Simulation summary

With HSE06, we obtain for La$_2$BeGeO$_6$ [Fm$\bar{3}$m] a volume per atom of 11 Å3/atom.
Calculations on ZrTaN [P4/nmm] with r²SCAN yield a volume per atom of 14 Å3/atom.
With HSE06, we obtain for CdBe$_5$Te$_6$ [P31m] a volume per atom of 24 Å3/atom.
With r²SCAN, we obtain for In3GaSe4 [P3m1] a volume per atom of 29 Å3/atom.
With r²SCAN, we obtain for Hf$_3$B$_3$N [R$\bar{3}$m] a volume per atom of 11 Å3/atom.
Calculations on cadmium diphosphide [Pna2$_1$] with r²SCAN yield a volume per atom of 23 Å3/atom. In the lab, it shows a volume of 23.07 Å³/atom (diffraction).
With r2SCAN+D4, we obtain for ScZr [R-3m] a volume per atom of 24 Å3/atom.
With r²SCAN, we obtain for SrCaSn [F$\bar{4}$3m] a volume per atom of 39 Å3/atom. When SrCaSn (Pnma) is measured, the volume is 35.12 Å³/atom (diffraction).
With r²SCAN, we obtain for Ba$_2$LaHg$_2$Zn [P4/mmm] a volume per atom of 33 Å3/atom.
Calculations on HoS [Fm-3m] with r²SCAN yield a volume per atom of 20 Å3/atom. When it is measured, the volume is 20.36 Å³/atom (diffraction).
With r²SCAN, we obtain for Sc$_3$Mg$_{10}$N$_2$ [R$\bar{3}$m] a volume per atom of 20 Å3/atom.
With r²SCAN, we obtain for Mg$_{13}$O$_{12}$(O$_2$) [R$\bar{3}$] a volume per atom of 9 Å3/atom.
Calculations on LaSb$_9$As [P4/nmm] with r2SCAN+rVV10 yield a volume per atom of 29 Å3/atom.
Calculations on AlReO$_4$ [C2/m] with r²SCAN yield a volume per atom of 10 Å3/atom.
With r²SCAN, we obtain for Ag$_4$Cd$_4$Ga$_3$AlTe$_6$Se$_6$ [P2] a volume per atom of 29 Å3/atom.
Calculations on α-GeTe [R3m] with r2SCANh yield a volume per atom of 28 Å3/atom. Measurements on GeTe (Fm-3m) find a volume of 27.27 Å³/atom (diffraction).
With r2SCAN+U, we obtain for MgNiP$_2$O$_7$ [P1] a volume per atom of 11 Å3/atom.
With r²SCAN, we obtain for LiBiS$_2$ [P3m1] a volume per atom of 24 Å3/atom.
With r2SCAN+rVV10, we obtain for NbTeOF$_7$ [Cm] a volume per atom of 16 Å3/atom.
Calculations on KNbSe$_2$ [P2$_1$/m] with r2SCAN+rVV10 yield a volume per atom of 23 Å3/atom. Experimentally, KNbSe2 (P63/mmc) has a volume of 22.34 Å³/atom (diffraction).
With rev-vdW-DF2, we obtain for Hg$_5$S$_4$O$_{14}$ [P$\bar{1}$] a volume per atom of 18 Å3/atom.
Calculations on Bi$_2$MnO$_4$ [P4$_2$/mbc] with r2SCAN+U yield a volume per atom of 17 Å3/atom.
With r2SCAN+U, we obtain for Cu$_2$Pd$_3$O$_8$ [P$\bar{1}$] a volume per atom of 12 Å3/atom.
Calculations on Cs4Mg7Sb14 [P23] with r2SCAN+rVV10 yield a volume per atom of 35 Å3/atom.
Calculations on SnGeTe$_2$ [Cc] with r²SCAN yield a volume per atom of 31 Å3/atom.
With r²SCAN, we obtain for BiZr$_2$O$_2$ [I4/mmm] a volume per atom of 16 Å3/atom.
Calculations on TlI-type AgCl [Cmcm] with r²SCAN yield a volume per atom of 20 Å3/atom. In the lab, AgCl (Fm-3m) shows a volume of 21.33 Å³/atom (diffraction).
With r²SCAN, we obtain for magnesium metasilicate ilmenite a volume per atom of 9 Å3/atom. Measurements on MgSiO3 (R-3) find a volume of 8.75 Å³/atom (diffraction).
Calculations on Ca2Ta2O6F [Fd-3m] with GGA-PBEsol yield a volume per atom of 12 Å3/atom. In the lab, Ca2Ta2O6F (Fd-3m) shows a volume of 12.86 Å³/atom (diffraction).
With r²SCAN, we obtain for BiScS$_3$ [R3m] a volume per atom of 24 Å3/atom.
With r²SCAN, we obtain for LiCu$_2$PSe$_4$ [I$\bar{4}$2m] a volume per atom of 21 Å3/atom.
Calculations on CoAlO$_3$ [R3c] with r²SCAN yield a volume per atom of 8 Å3/atom.